[revPBE] Ti2Mo3Ni (P3m1): calculated energy gap = 0.00 eV
[PBEsol] CdPd5As (P4/mmm), uniaxially strained by -2.25% along [001]: calculated energy gap = 0.00 eV
[r2SCAN+rVV10] zirconium tribromide (ZrBr3) (P6_3/mcm): calculated energy gap = 0.00 eV
[HSE06@PBE] Zn2SnGeO6 (R3), -4.5% biaxial strain in the (0001) plane: calculated energy gap = 3.09 eV
[HSE06@PBE] alpha-zinc sulphate, uniaxially strained by +0.8% along [010]: calculated energy gap = 6.14 eV
[mBJ] ZnHgTe2 (P-4m2), uniaxially strained by -4.5% along [001]: calculated energy gap = 0.98 eV
[revTPSS] VTi3Ge4Si4 (Imm2), in the VMo3Ge4Si4 lattice: calculated energy gap = 0.00 eV
[HSE06@PBE] LiSi2N3 (Cmc21): calculated energy gap = 6.55 eV; vs measured: band gap 6.4 eV (powder)
[PBE0@PBE] sodium tetrafluoroaurate (NaAuF4) (I4/mcm), +2% (110) biaxial strain, out-of-plane dimension fixed: calculated energy gap = 4.90 eV
[HSE06@PBE] Zn2CdMgO4 (Pm): calculated energy gap = 2.31 eV
[HSE06@PBE] anatase-type stannic oxide, -1.2% (001) biaxial strain: calculated energy gap = 3.34 eV; vs measured: unstrained SnO2 (P42/mnm): band gap 3.6 eV (0 K)
[PBE0] MoWSe2Te2 (P3m1), +2.25% (0001) biaxial strain, out-of-plane dimension fixed: calculated energy gap = 1.67 eV
[LDA] 2H delafossite copper gallium oxide: calculated energy gap = 1.19 eV; vs measured: CuGaO2 (delafossite): optical gap 3.6 eV (direct absorption edge)
[PBEsol] RuBiO3 (R3c), uniaxially strained by +1.5% along [0001]: calculated energy gap = 0.00 eV
[HSE06@PBE] sodium aurate (NaAuO2) (Cmcm): calculated energy gap = 2.98 eV
[PBE0@PBE] Sn3HfO8 (P2/m), +2.4% (001) biaxial strain, out-of-plane dimension fixed: calculated energy gap = 3.54 eV